Relaxed structures from a DFT study of interstitial W in GaSb (F-43m)

They can include metastable forms and reference structures, such as a clean host or a free molecule. Learned potentials proposed many of the starting structures, and made any amorphous part.

A periodic cell (Ga27Sb27W, charge +1, net moment 1 μB), relaxed in DD-RSH-CAM with forces of up to 0.11 eV/Å left:
55
Lattice="9.157 0 -9.157 0 9.157 -9.157 9.157 9.157 0" pbc="T T T"
Ga 12.201 12.205 -18.302
Sb 10.682 10.688 -16.79
Sb 13.793 13.72 -16.799
Sb 16.796 16.82 -16.794
Ga 12.213 9.194 -15.257
Ga 9.17 12.202 -15.27
Ga 12.233 15.28 -15.24
Sb 10.697 7.625 -13.752
Sb 16.798 13.721 -13.779
Sb 7.634 10.704 -13.73
Sb 13.74 10.779 -13.734
Sb 10.671 13.725 -13.686
W 13.735 13.762 -13.736
Sb 13.738 16.869 -13.734
Ga 9.127 9.112 -12.254
Ga 15.265 9.191 -12.209
Ga 18.306 12.198 -12.201
Ga 9.163 15.285 -12.169
Ga 15.239 15.272 -12.228
Ga 12.099 12.181 -12.103
Sb 10.688 4.573 -10.691
Sb 7.617 7.593 -10.694
Sb 13.75 7.625 -10.7
Sb 4.584 10.705 -10.681
Sb 16.791 10.689 -10.68
Sb 7.647 13.731 -10.67
Sb 13.687 13.718 -10.67
Sb 10.677 16.82 -10.674
Sb 10.641 10.572 -10.647
Ga 9.158 0.016 -9.156
Ga 9.154 6.07 -9.161
Ga 6.059 9.114 -9.185
Ga 9.158 12.18 -9.159
Ga 15.271 12.199 -9.163
Ga 6.147 15.285 -9.154
Ga 12.169 15.281 -9.159
Ga 12.25 9.112 -9.132
Sb 7.672 10.571 -7.675
Sb 7.625 4.573 -7.625
Sb 4.562 7.625 -7.615
Sb 10.693 7.586 -7.627
Sb 13.723 10.701 -7.635
Sb 10.666 13.729 -7.646
Ga 6.22 12.178 -6.211
Ga 6.129 0.036 -6.13
Ga 3.048 3.073 -6.108
Ga 6.104 6.1 -6.103
Ga 9.187 9.109 -6.067
Ga 9.151 15.281 -6.142
Sb 4.578 4.583 -4.579
Sb 7.617 7.625 -4.565
Sb 10.678 10.7 -4.591
Ga 3.053 6.1 -3.054
Ga 3.026 0.036 -3.028
Ga 6.11 3.072 -3.048

A periodic cell (Ga27Sb27W, charge +1, net moment 1 μB), relaxed in HSE06:
55
Lattice="9.157 0 -9.157 0 9.157 -9.157 9.157 9.157 0" pbc="T T T"
Ga 15.242 15.295 -18.259
Sb 10.684 10.707 -16.778
Sb 13.74 13.726 -16.767
Sb 16.774 16.82 -16.773
Ga 9.163 12.225 -15.234
Ga 12.244 15.277 -15.244
Ga 18.26 15.293 -15.241
Sb 13.823 10.541 -13.822
Sb 10.668 7.633 -13.719
Sb 7.632 10.703 -13.737
Sb 10.773 13.698 -13.699
Sb 16.766 13.726 -13.74
Sb 13.747 16.817 -13.742
Ga 12.362 12.114 -12.344
Ga 9.154 3.062 -12.209
Ga 12.202 6.103 -12.202
Ga 9.154 9.199 -12.208
Ga 9.157 15.281 -12.15
Ga 15.246 15.275 -12.238
Sb 13.706 13.704 -10.755
Sb 10.681 4.578 -10.682
Sb 7.643 7.624 -10.703
Sb 13.719 7.633 -10.672
Sb 4.579 10.698 -10.678
Sb 16.774 10.704 -10.689
Sb 10.72 10.775 -10.718
W 10.67 13.775 -10.681
Sb 10.679 16.89 -10.682
Sb 7.576 13.729 -10.63
Ga 12.211 3.063 -9.154
Ga 9.162 6.103 -9.161
Ga 6.081 9.114 -9.199
Ga 12.213 9.198 -9.153
Ga 15.24 12.218 -9.158
Ga 12.143 15.271 -9.166
Ga 9.12 0.043 -9.122
Ga 9.073 12.22 -9.076
Sb 4.565 7.582 -7.658
Sb 7.641 4.573 -7.641
Sb 10.706 7.622 -7.644
Sb 7.625 10.586 -7.63
Sb 13.74 10.699 -7.629
Sb 10.63 13.725 -7.576
Ga 6.106 0.028 -6.099
Ga 3.065 3.039 -6.101
Ga 6.101 6.069 -6.112
Ga 3.013 9.103 -6.148
Ga 9.2 9.115 -6.088
Ga 6.135 12.18 -6.133
Sb 4.567 4.579 -4.569
Sb 7.655 7.577 -4.583
Sb 10.675 10.696 -4.581
Ga 3.081 0.034 -3.081
Ga 6.102 3.042 -3.065
Ga 6.152 9.095 -3.019

A periodic cell (Ga27Sb27W, charge +1, net moment 1 μB), relaxed in DD-RSH-CAM with forces of up to 0.11 eV/Å left:
55
Lattice="9.157 0 -9.157 0 9.157 -9.157 9.157 9.157 0" pbc="T T T"
Ga 15.243 15.294 -18.261
Sb 10.683 10.71 -16.777
Sb 13.74 13.727 -16.765
Sb 16.776 16.82 -16.775
Ga 9.163 12.229 -15.232
Ga 12.242 15.277 -15.241
Ga 18.262 15.291 -15.243
Sb 13.827 10.533 -13.827
Sb 10.666 7.633 -13.716
Sb 7.633 10.703 -13.737
Sb 10.769 13.701 -13.693
Sb 16.765 13.726 -13.739
Sb 13.746 16.818 -13.742
Ga 12.366 12.11 -12.347
Ga 9.154 3.064 -12.209
Ga 12.201 6.103 -12.202
Ga 9.156 9.202 -12.204
Ga 9.154 15.283 -12.156
Ga 15.245 15.275 -12.236
Sb 13.701 13.707 -10.751
Sb 10.681 4.578 -10.682
Sb 7.645 7.624 -10.704
Sb 13.717 7.633 -10.67
Sb 4.579 10.7 -10.678
Sb 16.774 10.706 -10.689
Sb 10.717 10.782 -10.716
W 10.672 13.771 -10.681
Sb 10.679 16.883 -10.682
Sb 7.583 13.73 -10.632
Ga 12.211 3.065 -9.154
Ga 9.162 6.103 -9.161
Ga 6.08 9.112 -9.201
Ga 12.21 9.202 -9.155
Ga 15.238 12.221 -9.158
Ga 12.148 15.274 -9.162
Ga 9.122 0.043 -9.124
Ga 9.069 12.213 -9.072
Sb 4.568 7.584 -7.655
Sb 7.642 4.573 -7.641
Sb 10.708 7.622 -7.646
Sb 7.622 10.577 -7.627
Sb 13.74 10.699 -7.63
Sb 10.631 13.726 -7.582
Ga 6.107 0.028 -6.1
Ga 3.065 3.042 -6.103
Ga 6.101 6.068 -6.112
Ga 3.009 9.101 -6.149
Ga 9.203 9.114 -6.087
Ga 6.136 12.179 -6.135
Sb 4.567 4.579 -4.569
Sb 7.652 7.578 -4.587
Sb 10.675 10.698 -4.581
Ga 3.08 0.034 -3.08
Ga 6.104 3.044 -3.064
Ga 6.154 9.093 -3.017
